[SevenNet-0 (machine-learned potential)] AsGaInN in R3m (remark: without LO-TO splitting): highest zone-center phonon = 413 cm-1
[r2SCAN] B2CrZr2 in P4/mbm (remark: not the ground state): density of states within about 0.2 eV of the Fermi level = 0.629 states/eV per atom, spin polarisation near the Fermi level = -65.73 %, largest spin moment on one atom = 2.095 μB
[PBE] CeCu2Ge2 in I4/mmm, +2.25% biaxial strain in the (001) plane: lattice constant a = 4.258 Å, lattice constant c = 9.980 Å, density = 7.570 g/cm³, mean distance to the nearest neighbour = 2.626 Å, shortest distance from Ce to its first shell of neighbours = 3.259 Å, longest distance from Ce to its first shell of neighbours = 3.280 Å [experimental value: unstrained CeCu2Ge2 (CeAl2Ga2 type, I4/mmm): a = 4.172, c = 10.212 Å]
[WC] Bi2S3, sheet, on the lattice of Bi2Se3: electron affinity = 5.8 eV
[PBE] ordered In0.5AlGa0.5Se3 in Cm: computed smallest direct gap = 0.508 eV
[LDA] ferric chloride, two-dimensional (2D) nanosheet: ionization potential = 7.0 eV
[HSE06] Bi2ScIn3N6 in C2, on the lattice of Y2ScIn3N6: computed smallest direct gap = 1.108 eV
[PET-OMAD-S (machine-learned potential)] ordered Sn0.5Ge1.5SiN4 in Pm: formation energy = -0.4 eV/atom
[PBE+D3(BJ)] MgO2Sn in P4mm: volume = 17 Å³/atom
[PBE+U] Cd3Ni9O16 in C2: lattice constant a = 8.252 Å, lattice constant b = 8.129 Å, lattice constant c = 9.308 Å, β of the conventional cell = 90.40 °
[SevenNet-0 (machine-learned potential)] Ca6O8Zr in Fm-3m: shear modulus (Hill average) = 58.94 GPa, Young's modulus (Hill average) = 147.3 GPa, elastic constant C11 = 169.8 GPa, elastic constant C12 = 61.98 GPa, elastic constant C44 = 62.54 GPa, Poisson's ratio (Hill average) = 0.249
[r2SCAN] ordered Ga0.875In0.125As in Pm: formation energy = -0.4 eV/atom
[Tersoff (force field)] C in Fd-3m: bulk modulus = 446 GPa [experimental value: bulk modulus 420 GPa (diamond, single crystal)]
[PBE+D3(BJ)] O2SnZn in P4mm (remark: doubtful: the cell is unstable against strain in DFT): elastic constant C11 = 90.74 GPa, elastic constant C12 = 83.96 GPa, elastic constant C13 = 9.59 GPa, elastic constant C33 = 20.30 GPa, elastic constant C44 = -5.15 GPa
[PBE] ordered Sn0.5Si0.5O2 in P2, +2% biaxial (001) strain at constant perpendicular cell length: mean distance to the nearest neighbour = 1.725 Å, shortest distance from Si to its first shell of neighbours = 1.625 Å, longest distance from Si to its first shell of neighbours = 1.653 Å
[MACE-MPA-0 (machine-learned potential)] AlMn2Sb in P21, uniaxial [001] strain of +2%: energy relative to the unstrained cell = 2.313 meV/atom, uniaxial stress, positive in tension = 2.389 GPa
[PBE+D3(BJ)] SSeZr in P3m1, uniaxial [11-20] strain of +2.4% (remark: without LO-TO splitting): highest zone-center phonon = 303 cm-1
[PBE] silver chromium diselenide in R3m (remark: without LO-TO splitting): highest zone-center phonon = 264 cm-1 [experimental value: highest zone-centre phonon 263.7 cm⁻¹ (single crystal, in the basal plane, 14 K, infrared reflectivity)]
[r2SCAN+rVV10] AgIr3Pt in R3m: density of states within about 0.2 eV of the Fermi level = 1.143 states/eV per atom
[PBE] MoReS2Se2, two-dimensional (2D) nanosheet: work function = 4.3 eV
[GW (G0W0 from PBE)] chalcopyrite MgSiP2 in I-42d, +1.6% uniaxial strain along [001]: computed smallest direct gap = 2.041 eV [experimental value: unstrained MgSiP2 (chalcopyrite, I-42d): band gap 2.34 eV (UV-vis-NIR transmittance)]
[PW91] Ge5Si5Sn2 in P1, strained +0.75% in shear between [010] and [001]: energy relative to the unstrained cell = 0.167 meV/atom, shear stress = 0.265 GPa
[PET-MAD-S 1.6 (machine-learned potential)] hcp strontium in P63/mmc: volume = 57 Å³/atom [experimental value: Sr (Fm-3m): volume 56.32 Å³/atom (diffraction)]
[LDA] tungsten: lattice constant a = 3.136 Å, density = 19.80 g/cm³, mean distance to the nearest neighbour = 2.716 Å [experimental value: a = 3.17 Å (bcc, 298 K), density 19.3 g/cm³ (bulk)]
[PBE] dihafnium nitride in P42/mnm, +2.4% biaxial (110) strain at constant perpendicular cell length: computed band gap = 0.0 eV
[PBE] TiTaO4 in I-4m2, +2% uniaxial strain along [100]: magnetic moment = 0.1 μB/atom
[rev-vdW-DF2] CdPbTe2 in Pmn21 (remark: doubtful): electron effective mass = 0.60 m_e
[rev-vdW-DF2] high cristobalite (silica): volume = 17 Å³/atom [experimental value: volume 15.04 Å³/atom (diffraction)]
[LDA] NiPdSi in F-43m: volume = 14 Å³/atom
[PBE] wurtzite indium antimonide, +1% biaxial (11-20) strain at constant perpendicular cell length: lowest optical phonon at the zone centre (negative if imaginary) = 30.97 cm⁻¹
[rev-vdW-DF2] SnTe4Ti in P2/m: volume = 30 Å³/atom
[r2SCAN] ordered LiTa0.5Nb0.5O3 in C2, (100) biaxial strain, ε = +2%: longest distance from Li to its first shell of neighbours = 2.091 Å, strain normal to the (100) plane = -0.039 %